DFT results

ScRh3O6 (Pc) was studied in r²SCAN, where its density equals 7.21 g/cm³, its energy above competing phases equals 19 meV/atom, its cohesive energy equals 5.35 eV/atom and its states at Fermi level equals 0.04 per eV per atom.
LaYIrO5 (C2/m, no. 12) was studied in r²SCAN, where its calculated band gap equals 0.32 eV.
Within r2SCAN+U, SrYCuFeO5 (P4mm) is found to have a largest atomic moment of 3.71 μB, a magnetisation of 0.00 T and a lead of parallel spins over the best other order of -127 meV per magnetic atom.
silicon(IV) oxide (SiO2) (I-42d, no. 122) (compare: structure) was studied in PBEsol, where its volume in PBEsol equals 18.57 Å³ per atom and its formation energy in PBEsol equals -2.537 eV per atom. In experiments on SiO2 (P3121), the volume is 12.58 Å³/atom (diffraction). In experiments on SiO2 (crII), the formation enthalpy is -910.7 kJ/mol (298.15 K, crystalline, low-temperature phase).
Sc16RhGa6Al9 (Fm-3m, no. 225) was studied in r²SCAN, where its net moment equals 0.00 μB per atom.
Within r²SCAN, TiMn2Rh (P4/mmm) is found to have an energy of formation of -0.38 eV per atom.
Ti4Mn2O (Fd-3m, no. 227) was studied in r²SCAN, where its energy of formation equals -0.92 eV per atom.
Within r2SCAN+U, Ni2CoMoO6 (R3, no. 146) is found to have a net moment of 0.30 μB per atom.
Within PBEsol, V4ZnGa3 (P-4m2, no. 115) is found to have an energy of formation of -0.15 eV per atom.
Within r2SCAN+U+rVV10, CuFeInO4 (P2/m, no. 10) is found to have a net moment of 0.00 μB per atom.
Within r²SCAN, MoCo3Ni3 (P4mm, no. 99) (remark: the magnetic order is undecided) is found to have a net moment of 0.80 μB per atom.
Within r²SCAN, MnMoN (Pmn21, no. 31) is found to have a calculated band gap of 0.00 eV.
strontium monoxide (SrO) (P6222, no. 180) was studied in DD-r2SCANH with spin-orbit coupling, where its excess of the least direct gap over the band gap by DD-r2SCANH equals 0.00 eV.
MgBe5P4 (P2/m, no. 10) was studied in r²SCAN, where its energy of formation equals -0.44 eV per atom.
Within r²SCAN, Sr3LaWN5 (P-1) is found to have an energy of formation of -1.18 eV per atom.
Within r2SCAN+rVV10, Ru2WO7 (Cmmm, no. 65) is found to have an energy of formation of -1.36 eV per atom.